First-principles data

Q: What does HSE06 give for MgAgGaTe3 in Cm, no. 8?
A: The atomic volume is 31.9 Å3/atom.

Task: estimate the OFR2 result for Mg2Pd3Sb in P-3m1.
Answer: atomic volume 16.3 Å3/atom

Q: What does MACE-MPA-0 (machine-learned potential) give for Ca2AsI in R3m, no. 160?
A: The atomic volume is 32.3 Å3/atom.
Measurements on Ca2AsI (R-3m) find a volume of 31.10 Å³/atom (diffraction).

Task: estimate the HISS+SOC result for Hf2TaV3C4 in C2.
Answer: atomic volume 12.2 Å3/atom

Q: What does optB86b-vdW give for ZnAl2B6 in P6/mmm, no. 191?
A: The atomic volume is 8.7 Å3/atom.

Q: What does r2SCAN give for ordered Zr0.5Ti0.5GeO4 in C222, no. 21?
A: The atomic volume is 11.7 Å3/atom.

Q: What does PBEsol give for CuScAl4O8 in R3m?
A: The atomic volume is 9.8 Å3/atom.

Q: What does LDA give for La2Cu3Ge in Pmm2, no. 25?
A: The atomic volume is 20.4 Å3/atom.